First-principles data

r2SCAN run on BaFe2S3 (Cmcm), (110) surface, 20.3 Å film (remark: doubtful) finished: work function = 3.50 eV
PET-OMAD-S (machine-learned potential) run on CsSnI2Cl (P4/mmm) finished: formation enthalpy = -1.21 eV per atom
PBE run on anatase TiO2 (I4_1/amd), (110)-oriented surface, 6.7 Å film finished: IP = 6.49 eV; vs measured: TiO2 (anatase, I41/amd): ionisation energy = 7.3 eV (valence band maximum relative to vacuum)
PBEsol run on Y2AsBr3 (P4/mmm), Se atom occupying an As lattice site (Se_As), 1 in 4 finished: unit-cell parameter a = 5.668 Å, lattice constant c = 5.520 Å, avg. dopant–NN distance (4 neighbors) = 2.899 Å, volume change per atom = -0.080 %
PBE run on NaLi3C2O6 (C2/m) finished: formation enthalpy = -1.79 eV per atom
PBE+D3(BJ) run on ordered MoS1.5Se0.5 (C2/m), isolated sheet, 1 layer (remark: doubtful) finished: CBM depth below vacuum = 4.27 eV
LDA run on BN (P-6m2), sheet, 2 layers (remark: doubtful) finished: CBM depth below vacuum = 1.83 eV; vs measured: BN (cubic, F-43m): electron affinity = -0.3 eV
LDA run on NbNi3 (Pmmn), (100)-oriented surface, 6.4 Å film finished: DOS within ~0.2 eV of E_F = 0.515 states/eV per atom
AM05 run on SrCo2As2 (I4/mmm), (101) surface, 11.3 Å film finished: work function = 4.10 eV
HSE06@PBE run on BaHCl (P4/nmm), (100)-oriented surface, 6.5 Å film finished: CBM depth below vacuum = 1.03 eV
LDA run on Ni2Cu3 (C2/m), (100)-oriented surface, 10.8 Å film (remark: doubtful: it includes the strain energy of another functional's geometry) finished: surface formation energy = 2.58 J/m²
PBEsol run on Li2SnN2 (P-3m1), (11-20) surface, 6.5 Å film finished: surface formation energy = 1.48 J/m²
PW91 run on Cu2InGaO4 (P-3m1), neutral Li in an interstitial position (Li_i), 32-atom cell, from the pure elements (remark: doubtful: it includes the strain energy of another functional's geometry) finished: defect formation energy = -0.35 eV
PBEsol run on Sc2Ni2Sn (P4/mbm), (100) surface, 3.5 Å film finished: work function = 3.29 eV
SCAN run on AgReO4 (I41/a), (001) surface, 5.7 Å film finished: theoretical E_g^dir = 2.356 eV
rev-vdW-DF2 run on Ta2NbC3 (P-3m1), (10-10)-oriented surface, 5.4 Å film finished: DOS within ~0.2 eV of E_F = 0.369 states/eV per atom
MACE-MPA-0 (machine-learned potential) run on Li2AgAl (F-43m), neutral Ag on the Al site (Ag_Al), 32-atom cell, from the pure elements finished: defect formation energy = 0.24 eV
r2SCAN run on NiFe (C2), (100)-oriented surface, 4.0 Å film (remark: doubtful: it includes the strain energy of another functional's geometry) finished: surface formation energy = 2.14 J/m²
HSE06 run on β-Zn2V2O7 (C2/m), (110)-oriented surface, 15.1 Å film finished: IP = 8.52 eV
optB88-vdW run on ordered W0.6Mo0.4 (Fmmm), (010)-oriented surface, 8.9 Å film (remark: doubtful: it includes the strain energy of another functional's geometry) finished: surface formation energy = 3.27 J/m²
HSE06@PBE run on ordered CdS0.5Se0.5 (Pmn2_1), (100)-oriented surface, 6.3 Å film finished: theoretical E_g^dir = 2.425 eV
PBE run on beta-TiBr3 (P63/mcm), Sn substituting for Ti, 1 in 6 (remark: doubtful: it includes the strain energy of another functional's geometry) finished: substitutional energy = 1.96 eV
HSE06@PBE run on Sb2S3 (C2/m), isolated sheet, 2 layers finished: theoretical band-gap energy = 1.69 eV; vs measured: bulk Sb2S3 (orthorhombic stibnite, Pnma): band gap = 1.7 eV (single crystal, optical absorption)
PBEsol run on ordered Hf0.8Zr0.2N (C2/m) finished: unit-cell parameter a = 5.510 Å, unit cell dimension b = 3.183 Å, lattice constant c = 13.15 Å
PET-MAD-S 1.6 (machine-learned potential) run on TaSiC2 (P6_3mc), neutral Li in an interstitial position (Li_i), 32-atom cell, from the pure elements finished: defect formation energy = 0.77 eV
r2SCAN run on zincblende InAs (F-43m), (110)-oriented surface, 6.6 Å film finished: IP = 5.14 eV; vs measured: ionisation energy = 5.31 eV (single crystal, (110) face, 2.5e+15 carriers per cm³, 300 K, photoelectric emission)
PBE run on Ta3WO8 (C2/m) finished: theoretical band-gap energy = 0.00 eV
SCAN run on L10 AgAu finished: mean atomic volume = 16.9 A^3/atom
PBE run on Si2CGe (Cm), (010) surface, 5.2 Å film finished: DOS within ~0.2 eV of E_F = 0.204 states/eV per atom
PBEsol run on Fe2GaN (P2_1) finished: DOS within ~0.2 eV of E_F = 0.632 states/eV per atom, spin polarisation in the vicinity of the Fermi level = -55.20 %, largest atomic spin magnetic moment = 1.608 μ_B
MACE-MPA-0 (machine-learned potential) run on CoCu5 (P2/m) finished: bulk modulus B_0 = 139 GPa
PBEsol run on lonsdaleite-type Sn, As on a lattice site (As_Sn), 25% As (remark: doubtful) finished: DOS within ~0.4 eV of E_F = 0.325 states/eV per atom